Computed values

Task: estimate the HSE06 result for AlTeI7 (space group Pc, no. 7).
Answer: computed smallest direct band-gap energy E_g,dir 2.60 eV

Task: estimate the r2SCAN+rVV10 result for Na3Mn8As3Te5 (space group Pmm2, no. 25).
Answer: computed smallest direct band-gap energy E_g,dir 0.65 eV

Q: What does HSE06 give for the potassium lithium phosphide KLi2P (space group Pmmn, no. 59)?
A: The computed smallest direct band-gap energy E_g,dir is 1.68 eV, the volumetric mass density is 1.61 g/cm^3 and the energy relative to the most stable decomposition products is -14 meV per atom.

Task: estimate the HSE06 result for silver aluminum telluride (space group P41212, no. 92).
Answer: computed smallest direct band-gap energy E_g,dir 2.12 eV
Experiment gives AgAlTe2 (chalcopyrite, I-42d) a band gap of 2.2 eV.

Q: What does HSE06 give for dicesium trisulfide (space group Cmc21, no. 36)?
A: The computed smallest direct band-gap energy E_g,dir is 2.47 eV.

Q: What does HSE06 give for Hg3S2Cl2 (space group C222, no. 21)?
A: The computed smallest direct band-gap energy E_g,dir is 3.29 eV.
As measured, Hg3S2Cl2 (Pm-3n) has a band gap of 2.56 eV (powder, 295 K, diffuse reflectance).

Task: estimate the r2SCAN+rVV10 result for Gd4N3Br3 (space group C2/m, no. 12).
Answer: computed smallest direct band-gap energy E_g,dir 2.09 eV

Q: What does r2SCAN give for the copper mercury oxide CuHgO2 (space group P21/c, no. 14)?
A: The computed smallest direct band-gap energy E_g,dir is 0.72 eV.

Q: What does r2SCAN give for CaSi2CN2 (space group Cm)?
A: The computed smallest direct band-gap energy E_g,dir is 2.41 eV.

Q: What does r2SCAN give for the cesium bismuth fluoride Cs2BiF5 (space group I4mm, no. 107)?
A: The computed smallest direct band-gap energy E_g,dir is 5.53 eV.

Task: estimate the HSE06 result for metaboric acid (space group Pmn21, no. 31).
Answer: computed smallest direct band-gap energy E_g,dir 7.36 eV, volumetric mass density 2.76 g/cm^3 and energy relative to the most stable decomposition products 532 meV per atom
Experimentally, HBO2 (metaborite, P-43n) has a density of 2.49 g/cm³ (calculated from X-ray cell).

Task: estimate the HSEsol result for Cs2AgIBr2 (space group Pnma, no. 62).
Answer: computed smallest direct band-gap energy E_g,dir 3.89 eV, computed band gap with SOC 3.68 eV, volumetric mass density 4.57 g/cm^3 and energy relative to the most stable decomposition products -12 meV per atom
In the lab, it shows an optical gap of 3.53 eV (powder, UV-vis spectrum) and a band gap of 3.53 eV (powder, UV-vis absorption).